Simulation summary

crystal, symmetry, case, method, remark, result, experiment
rhombohedral KCu3O2, "R-3m, #166", -, WC, -, formation energy -0.57 eV/atom, -
B8 FeO, P63/mmc, -, GGA-PBE, not the ground state, density of states within about 0.2 eV of the Fermi level 0.627 states/eV per atom; mean Fermi velocity 1.603 10⁵ m/s; spin polarisation near the Fermi level -78.90 %; largest spin moment on one atom 3.575 μB, "FeO (Fm-3m): ordered moment = 4.03 μB (for Fe, for the composition Fe₀.₉₉O, at 8 K, by neutron diffraction, on a powder)"
rhombohedral HfTiB2, "R-3m, #166", -, PET-OMAD-S (machine-learned potential), -, bulk modulus 152 GPa, -
trigonal InBNP, "P3m1, #156", -, MACE-MPA-0 (machine-learned potential), -, bulk modulus 76 GPa, -
orthorhombic ZrGeSi, "F222, #22", -, GGA-PBEsol, -, density of states within about 0.2 eV of the Fermi level 0.335 states/eV per atom, -
rhombohedral LuMnNi4In2, "R-3m, #166", -, GGA-PBE, -, volume 15.3 Å³/atom, -
tetragonal CaBaSn2O6, "P4/mmm, #123", -, GGA-PBE, -, electron effective mass 0.17 m_e, -
monoclinic B3As2Sb, "Cm, #8", -, PBE+D2, doubtful: it includes the strain energy of another functional's geometry, formation energy 0.18 eV/atom, -
Li2CuI3, P-3m1, -, GGA-PBEsol, without LO-TO splitting, highest zone-center phonon 317 cm-1, -
tetragonal TaVO4, "P-421m, #113", -, PET-OMat-S (machine-learned potential), -, shear modulus (Hill average) 86.96 GPa; Young's modulus (Hill average) 229.1 GPa; elastic constant C11 276.9 GPa; elastic constant C12 189.1 GPa; elastic constant C13 144.5 GPa; elastic constant C33 377.3 GPa, -
WMoS4, -, "2D slab, biaxially strained in plane by -1%", GGA-PBE, without LO-TO splitting, highest zone-center phonon 452 cm-1, -
hexagonal NbS, "P-6m2, #187", -, r²SCAN, -, density of states within about 0.2 eV of the Fermi level 0.599 states/eV per atom; mean Fermi velocity 5.776 10⁵ m/s, -